DFT results

Crystal & Space group & Method & Volume [Å³/atom] & lab value \\
\hline
Li3TiPt4 & I4/mmm & r²SCAN & 13.3 & - \\
monoclinic NaFeNbSe$_3$ & P2$_1$/m & r²SCAN & 21.0 & - \\
Sr3Mg2P4 & C2/m & r²SCAN & 24.5 & - \\
monoclinic (H$_3$O)Br·3H$_2$O & P2$_1$ & r2SCAN+rVV10 & 9.3 & - \\
orthorhombic AlP$_3$N$_3$Cl$_9$ & Pmn2$_1$ & r2SCAN+rVV10 & 23.3 & volume = 23.66 Å³/atom (100 K, diffraction) \\
orthorhombic SrSnTeSe & Pmm2 & r2SCAN+rVV10 & 33.0 & - \\
γ′-trinickel aluminide & - & r²SCAN & 11.0 & - \\
monoclinic AgHgCdCl$_5$ & C2/c & r2SCAN+rVV10 & 27.4 & - \\
orthorhombic La$_3$Ge$_2$Cl & Immm & r²SCAN & 29.7 & - \\
Co3Te2Se2 & C2/m & r²SCAN & 18.7 & - \\
orthorhombic Y$_2$Zn$_5$Al & Cmcm & r²SCAN & 18.8 & - \\
tetragonal Pd$_6$SnTe$_2$ & I4mm & r²SCAN & 19.0 & - \\
rhombohedral Sr$_3$MgPt$_8$ & R3m & r²SCAN & 19.2 & - \\
rhombohedral RbNbCl$_6$ & R$\bar{3}$ & r2SCAN+rVV10 & 26.8 & - \\
monoclinic CrTiTe$_4$ & P2/m & r2SCAN+rVV10 & 27.4 & - \\
orthorhombic RaAg$_2$SnSe$_4$ & I222 & r2SCAN+rVV10 & 28.8 & - \\
rhombohedral Sc$_4$Co$_2$Rh & R$\bar{3}$m & r²SCAN & 17.6 & - \\
rhombohedral RbMg$_2$Zn$_2$P$_3$ & R$\bar{3}$m & r²SCAN & 22.4 & - \\
orthorhombic La$_7$Co$_2$Ag$_2$ & Imm2 & r²SCAN & 28.8 & - \\
cubic NbRhIrCu & F$\bar{4}$3m & r²SCAN & 14.4 & - \\
C17H13NOS2 & P-1 & r2SCAN+rVV10 & 10.1 & - \\
Y3Ni2PdAl3 & P-62m & r²SCAN & 18.7 & - \\
Fr2Ag2TiSe4 & C222 & r2SCAN+rVV10 & 30.9 & - \\
Zr2FeAs & P21/m & r²SCAN & 18.2 & - \\